First-principles data

Compound & Symmetry & System & Method & Remark & V/N [A^3/atom] & observed \\
\hline
Ga6Sb5N & P31m & - & r2SCAN & - & 25.0 & - \\
AuGe$_{4}$Ni$_{4}$PdRh$_{2}$ & I4mm, tetragonal & -0.8% biaxial strain in the (001) plane & PBEsol & - & 13.1 & - \\
ZrCo3Si2 & P6/mmm & - & AM05 & - & 12.4 & - \\
FeB-type SiTi & - & +1% biaxial strain in the (001) plane & PBEsol & - & 14.7 & - \\
NbCo5 & Cmmm & - & r2SCAN & - & 11.7 & - \\
Ge$_{2}$Si$_{2}$TiW & F222, orthorhombic & - & r2SCAN & - & 14.6 & - \\
beta-PtO2 & Pnnm & -3% uniaxial strain along [001] & SG4 & - & 10.5 & - \\
GaAl3N2As2 & P3m1 & - & PET-OMAD-S (machine-learned potential) & - & 16.2 & - \\
ordered K$_{0.5}$Rb$_{0.5}$ClF & Cmcm & - & r2SCAN+D4 & - & 23.1 & - \\
DyTi2Co2 & Fmmm & - & r2SCAN & doubtful: the cell isn't fully relaxed & 16.7 & - \\
rock-salt YN & Fm-3m & - & PET-OMAD-S (machine-learned potential) & - & 14.3 & volume = 14.65 Å³/atom (diffraction) \\
intermetallic Cd$_{3}$Cu & P4/mmm, tetragonal & - & PET-OMAD-S (machine-learned potential) & - & 17.9 & - \\